Task: estimate the GGA-PBEsol result for Bi2RuAlO6 (No. 148).
Answer: average DOS within approximately ±0.2 eV of the Fermi level 0.441 states/eV per atom, spin polarization around the Fermi energy -86.32 % and largest atomic spin magnetic moment 0.718 Bohr magnetons

Task: estimate the GGA-PBE result for Li2Fe3TeO8 (No. 186).
Answer: average volume per atom 10.8 Å3/atom

Q: What does HSE06@PBE give for Na2RbS3 (No. 38)?
A: The computed direct band gap is 2.643 eV.

Task: estimate the GFN1-xTB (tight binding) result for 1T-NbSe2.
Answer: min. optical phonon freq. at Γ (imag. as negative) 102.7 cm-1

Task: estimate the r²SCAN result for LiCr2Ga3O8 (R3m).
Answer: magnetization M 0.43 μB/atom

Q: What does GGA-PBE give for YLuO3 (No. 156) (on the lattice of LaLuO3) (remark: doubtful)?
A: The average nearest-neighbour interatomic distance is 2.313 Å.

Q: What does RPBE give for Cs2PbSnBr6 (No. 83)?
A: The electron effective mass is 0.23 mₑ.

Task: estimate the AM05 result for L12 TiNi3 (Pm-3m) (remark: doubtful: the average over energy may be far from the value at the Fermi level itself, and can even change the other way).
Answer: average DOS within approximately ±0.2 eV of the Fermi level 0.498 states/eV per atom and Fermi velocity averaged over the Fermi surface 1.922 10⁵ m/s

Task: estimate the r²SCAN+rVV10 result for KBiHf2O6 (I-42m).
Answer: computed bandgap energy 2.83 eV

Task: estimate the r²SCAN result for NbP (P63/mmc) (started as NiAs type) (remark: doubtful: it includes the strain energy of another functional's geometry).
Answer: E_form -1.04 eV/atom

Q: What does GGA-PBE give for GeSi2O6 (C222) (+2% uniaxial strain along [001], other dimensions held)?
A: The elastic strain energy is 2.826 meV/atom and the uniaxial normal stress (compression negative) is 3.230 GPa.

Task: estimate the WC result for L10 NiFe (P4/mmm) (-1.5% biaxial strain in the (100) plane).
Answer: magnetization M 1.54 μB/atom
As measured, unstrained Fe0.5Ni0.5 (alloy, Fm-3m) has a saturation moment per atom of 1.65 μB (magnetisation).

Q: What does GGA-PBE give for rutile VO2 (spins ferromagnetic)?
A: The average DOS within approximately ±0.4 eV of the Fermi level is 0.544 states/eV per atom, the spin polarization around the Fermi energy is 85.22 % and the largest atomic spin magnetic moment is 0.839 Bohr magnetons.

Q: What does DFT-LDA give for GeSiO4 (No. 5) (-1.6% biaxial strain in the (001) plane)?
A: The distance from Si to its farthest first-shell neighbor is 1.628 Å and the strain along the (001) plane normal is 0.469 %.

Task: estimate the GGA-PBEsol result for thortveitite-type In2Ge2O7.
Answer: shortest center-to-vertex distance in the O coordination polyhedron 1.733 Å and distance from O to its farthest first-shell neighbor 1.767 Å

Q: What does GGA-PBEsol give for CsSbO2 (No. 15)?
A: The average volume per atom is 23.4 Å3/atom.

Q: What does r²SCAN give for cubic PbTiO3 (No. 221) (at 8 GPa)?
A: The average volume per atom is 11.8 Å3/atom.
In experiments on PbTiO3 (P4mm) at ambient pressure, the volume is 12.63 Å³/atom (diffraction).

Q: What does SevenNet-l3i5+D3(BJ) (machine-learned potential) give for M-YTaO4?
A: The E_form is -3.31 eV/atom.
Experimentally, it has a formation enthalpy of -3.571 eV/atom (powder, 298 K, oxide melt solution calorimetry).

Q: What does WC give for CaSn2ZnSe4 (No. 99) (at 2 GPa)?
A: The average DOS within approximately ±0.2 eV of the Fermi level is 0.212 states/eV per atom.

Q: What does TPSS give for IrRhCo2 (Cm)?
A: The computed bandgap energy is 0.00 eV.

Task: estimate the PET-MAD-S 1.6 (machine-learned potential) result for NiAu2InSn (P3m1) (at 1.5 GPa).
Answer: average volume per atom 19.4 Å3/atom

Task: estimate the PBE0@PBE result for GeSi15 (Amm2).
Answer: computed direct band gap 1.880 eV

Task: estimate the r²SCAN result for Sr2FeTeO6 (No. 87).
Answer: magnetization M 0.41 μB/atom

Task: estimate the GGA-PBE result for Al2AsSb (P-4m2) (-1% uniaxial strain along [110]) (remark: without LO-TO splitting).
Answer: highest phonon wavenumber at q = 0 (without LO–TO splitting) 352 cm-1